First-principles data

Ga2Al3N5 (I4/mmm), +1.2% shear strain between [110] and [001]; r2SCAN; ⟨dNN⟩: 2.035 Å; shortest bond length from Ga to its first coordination sphere: 2.058 Å; first-shell Ga bond distance (max.): 2.082 Å
2H-WSe2, under biaxial strain of +0.75% in the (0001) plane; PET-OMat-S+D3(BJ) (machine-learned potential); atomic volume: 20.2 Å^3/atom [measured: unstrained WSe2 (P63/mmc): volume 20.15 Å³/atom (diffraction)]
CaZnSi (C2/m, #12), in the CaZnAl lattice; PBEsol; calculated energy band gap: 0.00 eV
V2Ta3 (R-3m, #166); HSE06; lowest optical phonon frequency at Γ (imaginary shown as negative): 107.0 cm⁻¹
Cd6S3Se2Te (C2/m, #12); PET-MAD-S 1.6 (machine-learned potential); atomic volume: 22.4 Å^3/atom
Na3WO3F3 (R3, #146); Hartree-Fock; bulk modulus B: 48 GPa
SrCdO2 (P3121), on the lattice of SrZnO2; HSE06; calculated energy band gap: 3.14 eV
KLi2Bi (Pmmn, #59); WC; highest zone-center phonon frequency of the computed cell: 380.9 cm⁻¹
TiAgCl6 (P-1, #2); PBEsol; calculated energy band gap: 0.00 eV
ordered In0.5Ga0.5Te0.25Se0.5S0.25 (Cm, #8); HSE06+D3(BJ); bulk modulus B: 32 GPa
SrGeNb2O8 (C2/m); mBJ; calculated minimum direct band gap: 5.185 eV
LaCu2Si (R-3m, #166); HISS; atomic volume: 18.7 Å^3/atom
Sc2Ru2Al (Immm, #71); HSE06; enthalpy of formation: -0.64 eV per atom
ScSbS (P4/nmm); SOGGA; bulk modulus B: 69 GPa
ordered Cd0.4Zn0.6S0.2Se0.8 (R3m, #160); PET-OMat-S+D3(BJ) (machine-learned potential); enthalpy of formation: -0.63 eV per atom
YMn2Cu (R3m, #160); PBEsol (remark: doubtful: the run may have ended in a false, metastable or unconverged electronic or spin state); unit-cell parameter a: 3.836 Å